{"formula": "Ti2Ag4Ni2B", "sg": "I4/mmm", "xc": "PBEsol", "ΔE_f [eV atom⁻¹]": 0.2}
{"formula": "LuK3Br6", "sg": "C2/m", "xc": "LDA", "remark": "doubtful: it includes the strain energy of another functional's geometry", "ΔE_f [eV atom⁻¹]": -2.0}
{"formula": "NbTa3AsP3", "sg": "Cm", "xc": "r2SCAN", "ΔE_f [eV atom⁻¹]": -0.9}
{"formula": "Hf4ON", "sg": "Cmmm", "xc": "PBEsol", "ΔE_f [eV atom⁻¹]": -1.6}
{"formula": "Ca6HfO8", "sg": "Fm-3m", "xc": "r²SCAN+rVV10", "ΔE_f [eV atom⁻¹]": -3.4}
{"formula": "NiCuYGe2", "sg": "I-4m2", "xc": "r2SCAN", "ΔE_f [eV atom⁻¹]": -0.6}
{"formula": "Zn3BeSeTe3", "sg": "Pmm2", "xc": "r²SCAN+D3(BJ)", "ΔE_f [eV atom⁻¹]": -0.6}
{"formula": "beta-AlNi", "xc": "MS-PBEl", "remark": "doubtful: it includes the strain energy of another functional's geometry", "ΔE_f [eV atom⁻¹]": -0.7, "measured": "formation enthalpy -132.6 kJ/mol (solution calorimetry)"}
{"formula": "Cu2InGaTe2Se2", "sg": "Fmm2", "xc": "LDA", "ΔE_f [eV atom⁻¹]": -0.2}
{"formula": "HgCd3Te4", "sg": "I-42m", "xc": "LAK", "ΔE_f [eV atom⁻¹]": -0.5}
{"formula": "Al2CuSc3", "sg": "P4/mmm", "xc": "r2SCAN", "ΔE_f [eV atom⁻¹]": -0.4}
{"formula": "Ni2AuSn", "sg": "Fm-3m", "xc": "MACE-MPA-0 (machine-learned potential)", "ΔE_f [eV atom⁻¹]": -0.1}
{"formula": "Sc4PdAg3", "sg": "P4/mmm", "xc": "vdW-DF3-opt1", "ΔE_f [eV atom⁻¹]": -0.5}
{"formula": "ZrHf3", "sg": "Pm-3m", "xc": "PBEsol", "ΔE_f [eV atom⁻¹]": 0.1}
{"formula": "AgCuCdPbSe4", "sg": "I-4", "xc": "r²SCAN+SOC", "remark": "doubtful: it includes the strain energy of another functional's geometry", "ΔE_f [eV atom⁻¹]": -0.3}
{"formula": "GaLaSe2", "sg": "Pm", "xc": "RPA@r²SCAN", "remark": "doubtful: it includes the strain energy of another functional's geometry", "ΔE_f [eV atom⁻¹]": -1.5}
{"formula": "TiMo4Al3", "sg": "I4/mmm", "xc": "LDA", "remark": "doubtful: it includes the strain energy of another functional's geometry", "ΔE_f [eV atom⁻¹]": -0.1}
{"formula": "Zn6S5Se", "sg": "R3m", "xc": "r²SCAN+D3(BJ)-ATM", "remark": "doubtful: it includes the strain energy of another functional's geometry", "ΔE_f [eV atom⁻¹]": -1.0}
{"formula": "AgW", "sg": "P4/nmm", "xc": "PET-OMAD-S (machine-learned potential)", "ΔE_f [eV atom⁻¹]": 0.5}
{"formula": "MnSnF6", "sg": "P-1", "xc": "vdW-DF2", "remark": "doubtful: it includes the strain energy of another functional's geometry", "ΔE_f [eV atom⁻¹]": -2.6}
{"formula": "Zn2HgCd5Se8", "sg": "P3m1", "xc": "r2SCAN", "ΔE_f [eV atom⁻¹]": -0.7}
{"formula": "CdAgCuGeS2Te2", "sg": "P1", "xc": "SOGGA", "ΔE_f [eV atom⁻¹]": -0.2}
{"formula": "Mo3AsP2", "sg": "R32", "xc": "HSE06", "remark": "doubtful: it includes the strain energy of another functional's geometry", "ΔE_f [eV atom⁻¹]": -0.6}
{"formula": "PbSrSb2O4Cl2", "sg": "Amm2", "xc": "TM", "ΔE_f [eV atom⁻¹]": -1.9}